SrAg intermetallic (Cmcm, no. 63) by r2SCAN meta-GGA → bulk modulus 30 GPa
Sc₂Ni₃Be intermetallic (P6₃/mmc, no. 194), (0001) surface plane, NM calculation by r2SCAN meta-GGA → work function 3.00 eV
calcium cadmium oxide CaCdO₂ (P4/mmm, no. 123) by r²SCANh → computed least direct gap 2.70 eV, density 5.77 g/cm³, energy above competing phases 1 meV/atom [experiment: Cd0.5Ca0.5O (alloy, Fm-3m): optical gap 2.83 eV]
NbO(AsO4) (P4/n) by Boltzmann equation in r²SCAN → share of the lattice thermal conductivity that is tunnelling between modes at 300 K by the Boltzmann equation in r2SCAN 3.00 %, ratio of the best direction's lattice thermal conductivity to the worst's at 300 K by the Boltzmann equation in r2SCAN 1.87, lattice thermal conductivity in its worst direction at 300 K by the Boltzmann equation in r2SCAN 5.81 W/(m K), mean width of the phonons, as a share of their frequency, at 300 K by the Boltzmann equation in r2SCAN 1.30 %, mean lattice thermal conductivity in r2SCAN at 300 K 9.18 W/(m K)